Simulation summary

Compound	Space group	System	Functional	Remark	Result	measured
chalcopyrite copper indium diselenide	I-42d	(110) surface plane, slab thickness = 10.2 Å	GGA-PBE	-	IP 5.0 eV	CuInSe2 (I-42d): ionisation energy 5.65 eV (single crystal, (011) face, photoelectron spectroscopy)
In2GaP2As	Imm2	(010) surface plane, slab thickness = 8.2 Å	GGA-PBEsol	-	conduction band minimum below the vacuum level 4.0 eV	-
ordered Cd0.5Zn0.5O	Cmmm	-	r2SCAN0	-	calculated band gap 2.5 eV	-
diamond-cubic germanium	Fd-3m	(001) surface plane, hydrogen-terminated film, 5.8 Å thick	HSEsol	-	calculated smallest direct gap 2.523 eV	-
Ga2CO	R3m	(11-20) surface plane, slab thickness = 8.2 Å	GGA-PBEsol	-	surface energy σ 1.3 J/m^2	-
Ta	Im-3m	-	r²SCAN	-	lattice constant a 3.308 Å	a = 3.303 Å (body-centered cubic, 293 K)
tin monoxide (SnO)	-	In substitutional on Sn in a sheet, In doping level: 12.5%	r²SCAN	doubtful: the average over energy may be far from the value at the Fermi level itself, and can even change the other way	DOS within ~0.4 eV of E_F 0.180 states/eV per atom	-
ordered GeS0.5Te0.5	Cm	(010) surface plane, slab thickness = 10.0 Å	PET-OMat-S (machine-learned potential)	-	surface energy σ 0.3 J/m^2	-